DFT results

| formula | symmetry | functional | remark | result | expt. |
|---|---|---|---|---|---|
| orthorhombic cadmium zinc manganese telluride CdZnMnTe3 | No. 44 | HSE06 | - | largest site-resolved magnetic moment 4.50 μ_B; saturation magnetic polarisation Js 0.00 T | - |
| rhombohedral manganese iron germanide Mn3FeGe4 | No. 146 | r²SCAN | the magnetic order is undecided | largest site-resolved magnetic moment 2.79 μ_B; saturation magnetic polarisation Js 1.01 T; magnitude of the spin polarization at the Fermi level 7 %; energy advantage of parallel spin alignment over the best alternative arrangement 3 meV per magnetic atom | - |
| NaV3O7 | P1 | HSE06 | - | largest site-resolved magnetic moment 1.51 μ_B; saturation magnetic polarisation Js 0.00 T; energy advantage of parallel spin alignment over the best alternative arrangement -4 meV per magnetic atom | - |
| CaCu5-type ThNi5 | - | r²SCAN | - | largest site-resolved magnetic moment 0.40 μ_B; saturation magnetic polarisation Js 0.19 T; magnitude of the spin polarization at the Fermi level 49 %; energy advantage of parallel spin alignment over the best alternative arrangement 16 meV per magnetic atom | - |
| Ti3NbIn2N2 | P3m1 | r²SCAN | the magnetic order is undecided | largest site-resolved magnetic moment 0.06 μ_B; saturation magnetic polarisation Js 0.01 T; magnitude of the spin polarization at the Fermi level 1 %; energy advantage of parallel spin alignment over the best alternative arrangement 1 meV per magnetic atom | - |
| monoclinic lutetium tungsten oxide LuWO4 | No. 13 | r²SCAN+U | - | largest site-resolved magnetic moment 0.40 μ_B; saturation magnetic polarisation Js 0.00 T; energy advantage of parallel spin alignment over the best alternative arrangement -2 meV per magnetic atom | - |
| orthorhombic NaFe2GeN | No. 63 | r²SCAN | - | largest site-resolved magnetic moment 2.17 μ_B; saturation magnetic polarisation Js 0.00 T; magnitude of the spin polarization at the Fermi level 0.00 %; energy advantage of parallel spin alignment over the best alternative arrangement -232 meV per magnetic atom | - |
| trigonal CoAs2O6 | No. 162 | r²SCAN+U+rVV10 | - | largest site-resolved magnetic moment 2.67 μ_B; saturation magnetic polarisation Js 0.00 T; energy advantage of parallel spin alignment over the best alternative arrangement -7 meV per magnetic atom | ordered moment = 2.66 μB (for Co, low-temperature neutron powder diffraction) |
| FePt2N | P4/nmm | r²SCAN | - | largest site-resolved magnetic moment 3.09 μ_B; saturation magnetic polarisation Js 0.00 T; magnitude of the spin polarization at the Fermi level 0.00 %; energy advantage of parallel spin alignment over the best alternative arrangement -19.1 meV per magnetic atom | - |
| FeCo4Al3 | P4/mmm | r²SCAN | the magnetic order is undecided | largest site-resolved magnetic moment 3.03 μ_B; saturation magnetic polarisation Js 0.70 T; magnitude of the spin polarization at the Fermi level 45 %; energy advantage of parallel spin alignment over the best alternative arrangement 0.0 meV per magnetic atom | - |
| orthorhombic manganese titanium oxide Mn2Ti3O8 | No. 53 | HSE06 | - | largest site-resolved magnetic moment 4.02 μ_B; saturation magnetic polarisation Js 0.00 T; energy advantage of parallel spin alignment over the best alternative arrangement -13 meV per magnetic atom | - |
| rhombohedral K6Na2MnMo6O24·12H2O | No. 166 | r²SCAN+U+rVV10 | the magnetic order is undecided | largest site-resolved magnetic moment 2.71 μ_B; saturation magnetic polarisation Js 0.04 T; energy advantage of parallel spin alignment over the best alternative arrangement 0.0 meV per magnetic atom | - |